First-principles data

We ran DFT-PBEsol on Ag1 La1 O2 [P63/mmc, hexagonal] and found that its static dielectric constant is 11.7.
When Hf1 O4 V1 [I41md, tetragonal] is calculated with DFT-PBEsol, the spin polarisation near the Fermi level is 93.78 % and the largest spin moment on one atom is 0.990 μB.
We ran GFN1-xTB (tight binding) on Mo2 S1 Se3 [P-6m2, hexagonal] (remark: doubtful: it relaxed to a cell whose proportions differ from the given one's by over 8%) and found that its energy relative to the P3m1 order is -7.659 meV/atom.
When barium iodide [P-3m1, trigonal] is calculated with PBE0@PBE, the calculated smallest direct gap is 5.541 eV.
When Ge3 Sn1 [P-4m2, tetragonal] is calculated with TPSS, the calculated band gap is 0.00 eV.
When HfGeSi2O8 [Pm] is calculated with HSE06@PBE, the calculated band gap is 3.92 eV.
When magnesium indium oxide [I4/mmm, tetragonal] is calculated with DFT-r2SCAN, the density of states within about 0.2 eV of the Fermi level is 0.056 states/eV per atom.
We ran DFT-PBE on RhAgCd2 [Fm-3m] (on the lattice of AuAgCd2) and found that its density of states within about 0.2 eV of the Fermi level is 0.512 states/eV per atom, its mean Fermi velocity is 6.644 10⁵ m/s, its Drude plasma energy (mean over directions) is 5.993 eV and its resistivity times mean free path, ρλ (mean over directions) is 10.42 10⁻¹⁶ Ω m².
We ran HSE03 on In1 N3 Sc2 [Immm, orthorhombic] and found that its calculated smallest direct gap is 2.650 eV.
We ran GFN1-xTB (tight binding) on C6 Si5 Sn1 [Cm, monoclinic] (-1.2% isotropic strain within the (001) plane) and found that its mean electron effective mass is 0.66 electron masses.
We ran DFT-PBE on Ba3 In2 O6 [I4/mmm, tetragonal] and found that its volume is 18.1 Å³ per atom. As measured, Ba3 In2 O6 (I4/mmm) has a volume of 17.29 Å³/atom (diffraction).
We ran DFT-r2SCAN on LiSrCrF6 [P-31c] and found that its net magnetic moment is 0.33 μB per atom.
We ran revPBE+D3 on MgI2 [R-3m] and found that its shear modulus (Hill average) is 14.03 GPa, its Young's modulus (Hill average) is 35.08 GPa, its elastic constant C11 is 59.53 GPa, its elastic constant C12 is 17.08 GPa and its elastic constant C13 is 8.76 GPa.
When Si1 W1 [Cmmm, orthorhombic] is calculated with DFT-PBEsol, the volume is 14.2 Å³ per atom.
We ran DFT-PBEsol on HfZr2Ti2N5 [R3m] (-0.75% biaxial strain in the (0001) plane) and found that its lattice constant a is 3.096 Å, its lattice constant c is 38.43 Å, its density is 8.225 g/cm³, its mean distance to the nearest neighbour is 2.183 Å, its shortest distance from N to its first shell of neighbours is 2.131 Å and its longest distance from N to its first shell of neighbours is 2.273 Å.
We ran rSCAN on Ag2 Al1 Ga1 O4 [C2/m, monoclinic] and found that its mean electron effective mass is 0.28 electron masses.
We ran DFT-PBE on Fe3 Sn1 [Fm-3m, cubic] (FM spin arrangement) and found that its volume is 13.6 Å³ per atom. When Fe3 Sn1 (P63/mmc) is measured, the volume is 13.98 Å³/atom (diffraction).
We ran r2SCAN+rVV10 on β1-trinickel silicide and found that its density of states within about 0.2 eV of the Fermi level is 0.543 states/eV per atom, its mean Fermi velocity is 1.567 10⁵ m/s, its shear modulus (Hill average) is 120.5 GPa, its Young's modulus (Hill average) is 310.0 GPa, its elastic constant C11 is 354.7 GPa and its elastic constant C12 is 185.5 GPa. As measured, it has a Young's modulus of 139.3 GPa.
We ran HSE06@PBE on Mo1 S2 Se2 W1 [Pm, monoclinic] (-0.5% isotropic strain within the (001) plane) and found that its calculated smallest direct gap is 1.591 eV. When Mo1 S2 Se2 W1 (alloy, P63/mmc) is measured, the optical gap is 1.74 eV (nanostructure, UV-Vis absorbance).
We ran PET-OMat-S (machine-learned potential) on K2TaSbO6 [P4/mmm] (remark: without LO-TO splitting) and found that its highest zone-center phonon frequency is 767 cm⁻¹.
When InAsO4 [Cmcm] is calculated with SevenNet-0 (machine-learned potential) (remark: without LO-TO splitting), the highest zone-center phonon frequency is 834 cm⁻¹.
We ran RPBE on K4 S4 Sn1 [P-43m, cubic] and found that its mean electron effective mass is 0.46 electron masses.
We ran r2SCAN+D3(BJ) on CdI2-type magnesium bromide and found that its bulk modulus is 21 GPa.
When Al1 In3 N4 [C2/m, monoclinic] is calculated with GLLB-SC, the calculated band gap is 1.39 eV.
When As3 Co4 Na4 P1 [Pmm2, orthorhombic] is calculated with PET-OMat-S (machine-learned potential), the volume is 17.4 Å³ per atom.
We ran PET-OMat-S (machine-learned potential) on Co6 Ge1 Pd2 Si7 [Pm, monoclinic] and found that its formation energy is -0.47 eV per atom.
We ran DFT-PBE on barium manganite [P63mc, hexagonal] (opposite spins on successive (10-10) layers) and found that its net magnetic moment is 0.00 μB per atom.
When Al1 Cu1 Ni6 [P4/mmm, tetragonal] is calculated with DFT-PBEsol, the calculated band gap is 0.00 eV.
We ran DFT (LDA) on MgZrSb2 [R-3m] (on the lattice of MgZrBi2) and found that its density of states within about 0.2 eV of the Fermi level is 0.381 states/eV per atom and its mean Fermi velocity is 5.103 10⁵ m/s.
We ran PBE+D3(BJ) on Au1 Bi1 Li2 [F-43m, cubic] and found that its volume is 18.5 Å³ per atom. Measurements on it find a volume of 18.38 Å³/atom (diffraction).
We ran PET-OMat-S+D3(BJ) (machine-learned potential) on CdZnO2 [Cm] (-1% biaxial strain in the (001) plane) and found that its energy relative to the unstrained cell is 1.006 meV/atom and its mean in-plane stress, positive in tension is -1.152 GPa.
We ran MS2 on hcp palladium and found that its density of states within about 0.2 eV of the Fermi level is 1.986 states/eV per atom and its mean Fermi velocity is 2.939 10⁵ m/s.